Calculated properties

orthorhombic KO10V4 (Cmcm, No. 63) by LAK → spin moment of V 0.27 μB
alpha′-NaO5V2 by PBE+U → spin moment of V 0.40 μB
Magnéli phase O9V5 (P-1, No. 2), cell and ions relaxed in r2SCAN+U by PBEsol with its own U and V → spin moment of V 1.51 μB
CdI2-type Cl2V by HSEsol → spin moment of V 2.44 μB
D022 VNi3 (I4/mmm) by revPBE → spin moment of V 0.00 μB, spin moment of Ni 0.00 μB
monoclinic I5LaO16V (P21/c, No. 14) by revPBE → spin moment of V 0.66 μB
tetragonal MoO5V (P4/n, No. 85) by PBE → spin moment of V 0.49 μB [observed: ordered moment 0.41 μB (for V, 2 K, neutron powder diffraction)]
C15 ZrV2 (Fd-3m) by optB86b-vdW → spin moment of V 0.00 μB
O3-LiO2V by r²SCAN+D4 → spin moment of V 1.40 μB
bcc V by RPBE → spin moment of V 0.00 μB
tetragonal Ge3V5 (I4/mcm, No. 140) by LAK → spin moment of V 1.53 μB
MoPt2-type VPt2 (Immm) by vdW-DF3-opt2 → spin moment of V 0.00 μB
cubic GeRu2V (Fm-3m, No. 225) by revPBE → spin moment of V 0.99 μB
rhombohedral Cl3V (R-3, No. 148) by vdW-DF2 → spin moment of V 1.72 μB
rhombohedral O3V2 by r²SCAN+U → spin moment of V 1.46 μB [observed: ordered moment 1.2 μB (for V)]
hexagonal Si2V by r²SCAN-L → spin moment of V 0.00 μB
cubic SiV3 by revPBE → spin moment of V 0.00 μB
orthorhombic IrV by RPBE → spin moment of V 0.00 μB
hexagonal Co3V (P63/mmc, No. 194) by r2SCAN → spin moment of V 1.20 μB
cubic GaS8V4 (F-43m, No. 216) by r²SCAN+D3 → spin moment of V 1.15 μB [observed: GaS8V4 (rhombohedral lacunar spinel, R3m): ordered moment 0.22 μB (for V, 1.5 K, powder neutron diffraction)]
tetragonal Si3V5 by optB88-vdW → spin moment of V 0.00 μB
calcite-type BO3V by RPBE → spin moment of V 1.62 μB
TiAl3-type Pt3V by BLYP → spin moment of V 1.05 μB, spin moment of Pt 0.06 μB [observed: Pt3V (phase not stated): ordered moment 1 μB (for V, 1.7 K, atomically ordered)]
cubic Ru2SiV (Fm-3m, No. 225) by r²SCAN+D4 → spin moment of V 0.93 μB